{"formula": "Ga1 In1 P1 Sb1", "sg": "R3m", "xc": "DFT (r2SCAN)", "bulk modulus B [GPa]": 60}
{"formula": "MgHgCl2Br2", "sg": "Cm", "xc": "PET-OMat-S+D3(BJ) (machine-learned potential)", "bulk modulus B [GPa]": 20}
{"formula": "Al1 Ga2 P3", "sg": "I-4m2", "xc": "DFT-PBEsol", "bulk modulus B [GPa]": 84}
{"formula": "Ti1 W2", "sg": "I4/mmm", "xc": "DFT-PBE", "bulk modulus B [GPa]": 213}
{"formula": "Co1 Fe1 Ni5 Pt1", "sg": "P4/mmm", "xc": "PET-OMat-S (machine-learned potential)", "bulk modulus B [GPa]": 181}
{"formula": "Hf3In2Ga3", "sg": "P-6m2", "xc": "PET-OMat-S (machine-learned potential)", "bulk modulus B [GPa]": 80}
{"formula": "WPt", "sg": "P4/nmm", "xc": "DFT-PBEsol", "bulk modulus B [GPa]": 306}
{"formula": "Co1 Cu1 Fe2", "sg": "I4/mmm", "xc": "PET-OMat-S (machine-learned potential)", "bulk modulus B [GPa]": 157}
{"formula": "LaIn2Sn", "sg": "P4/mmm", "xc": "MACE-MPA-0 (machine-learned potential)", "bulk modulus B [GPa]": 49}
{"formula": "Bi1 N3 Sc2", "sg": "Immm", "xc": "PET-MAD-S 1.6+D3(BJ) (machine-learned potential)", "bulk modulus B [GPa]": 175}
{"formula": "Ni1 O1", "sg": "R-3m", "xc": "DFT-PBE", "bulk modulus B [GPa]": 196, "expt.": "bulk modulus 203 GPa (powder, synchrotron x-ray diffraction to 8 GPa)"}
{"formula": "Pb1 Sn1", "sg": "Fm-3m", "xc": "DFT-PBEsol", "bulk modulus B [GPa]": 47}
{"formula": "Co3 Fe2 Ni3", "sg": "P4mm", "xc": "EAM (force field)", "bulk modulus B [GPa]": 160}
{"formula": "Ga1 Sb1", "sg": "Immm", "xc": "PET-OMat-S (machine-learned potential)", "bulk modulus B [GPa]": 48, "expt.": "Ga1 Sb1 (zincblende, F-43m): bulk modulus 56 GPa"}
{"formula": "Cr1 In1 O3", "sg": "Pna2_1", "xc": "MACE-MPA-0 (machine-learned potential)", "bulk modulus B [GPa]": 177}
{"formula": "Al2 S1 Se1", "sg": "P-3m1", "xc": "PBE+D3(BJ)", "bulk modulus B [GPa]": 33}